Computed values

* Cu2ZnSiSe3S (Cm), (010) surface: RPBE hydrogen adsorption energy calculated with the RPBE functional 0.66 eV
* NbN (No. 189): r²SCAN enthalpy of formation -1.34 eV/atom; vs experiment: NbN (phase not stated): formation enthalpy = -236.4 kJ/mol (298.15 K)
* LaPtGe (No. 109): GGA-PBEsol enthalpy of formation -1.09 eV/atom
* Y24Cu7VO48 (No. 1): r2SCAN+U shear modulus 68 GPa, Young's modulus E 177 GPa
* GdRh2 (Fd-3m), (100) surface: r²SCAN E_surf 1.84 J/m2
* Ca2Pt2Ga (No. 15): DFT-LDA bulk modulus B 91 GPa
* Cu2Ge3O8 (No. 12): r2SCAN+rVV10 bulk modulus B 170 GPa
* ordered In0.875Al0.125As (No. 216), In_Al: the study of a defect (r2SCAN+rVV10, against HSE06's band edges) defect formation energy E_f (EF at midgap, most favorable chemical potentials) -0.17 eV, E_form (lowest-energy defect site, midgap EF, growth conditions favouring the defect) -0.17 eV
* Cs2TiGe3O9 (P63/m): r²SCAN r2SCAN electronic dielectric constant 3.48
* C2O3F2 (P212121): derived from HSE06, and from the study of self-trapping (r2SCAN+rVV10, with the carrier's self-interaction removed), with any spin-orbit correction calculated band gap (including any spin-orbit correction) minus the self-trapped hole level depth 4.63 eV
* GdPb3 (No. 221): r²SCAN total magnetic moment per atom 0.00 Bohr magnetons per atom
* BaAg2MnV2O8 (No. 147): HSE06+D3 (remark: the magnetic order is undecided) largest site-resolved magnetic moment 4.19 μB, spontaneous magnetization 0.31 T, lowest energy among non-FM spin configurations, referenced to FM 0.0 meV per magnetic atom
* 2H-WSe2: evGW0 calculated energy gap 1.50 eV; vs experiment: band gap = 1.2 eV (2H)
* NaSnP (No. 186): HSE06+D3 enthalpy of formation -0.38 eV/atom
* Mg2SiO4 (No. 148), spin polarisation off: r²SCAN crystallographic density Dx 2.68 g/cm^3, crystal binding energy relative to isolated atoms 5.81 eV/atom; vs experiment: Mg2SiO4 (Pnma): density = 3.222 g/cm³ (300 K)
* K3MnCrO8 (No. 160): r²SCAN enthalpy of formation -1.88 eV/atom